- half-Heusler TiIrAs(110) slab, slab thickness = 8.3 Å: r2SCAN E_vac − E_VBM 4.25 eV
- La₂Cu₂O₅ [Pbam], arsenic at the copper position, 1 of 8 replaced: HSE06 (remark: doubtful: the cells may differ in a second way, such as a distortion that only some of them made, so their differences needn't come from the stated change) ΔE_sub -1.96 eV
- Pd₃Ag₄(010) slab [Immm], slab thickness = 9.9 Å: MS-PBEl (remark: doubtful: it includes the strain energy of another functional's geometry) specific surface energy 1.27 J m⁻²
- Ir₄Sb₄Te₃S [R3]: HSEsol (remark: doubtful: it includes the strain energy of another functional's geometry) ΔH_mix relative to IrSbTe (P213) and IrSbS (P213) 52.35 meV/atom
- B20 NiSi, indium at the silicon position, 1 of 16 replaced: HSE06 (remark: doubtful: the average over energy may be far from the value at the Fermi level itself, and can even change the other way) density of states within about 0.4 eV of the Fermi energy 0.238 states/eV per atom
- Cd2ZnSe3 [P31m]: r2SCAN theoretical smallest direct gap 1.219 eV; vs experiment: Cd2ZnSe3 (alloy, P63mc): band gap = 1.99 eV (295 K, photoluminescence)
- Bi2TeSe3Cl8 [P1]: HSE06+D3 mean atomic volume 32.1 A^3/atom
- Nb₂IrAl₃, slab cut parallel to the (101̄0) plane, roughly 9 angstroms thick, using the ordered phase's crystallographic axes: r2SCAN WF 3.94 eV
- Ag₃AuS₂(010) slab [Ibam], slab thickness = 19.0 Å: MS1 (remark: doubtful: it includes the strain energy of another functional's geometry) specific surface energy 0.13 J m⁻²
- HgGa₄As₄S(112̄0) slab [R3m], slab thickness = 6.0 Å: AM05 theoretical smallest direct gap 0.852 eV
- ZnInAsSe [R3m], cadmium at the zinc position, 1 of 7 replaced: r2SCAN theoretical largest gap near EF 0.605 eV, theoretical E_gap (HOMO-LUMO) 0.605 eV
- TaNbRu₄Co₂ [P4/mmm], neutral niobium on the tantalum site, 32-atom host supercell, chemical potentials taken from the elemental phases: r2SCAN+SOC (remark: doubtful: it includes the strain energy of another functional's geometry) energy of formation 0.23 eV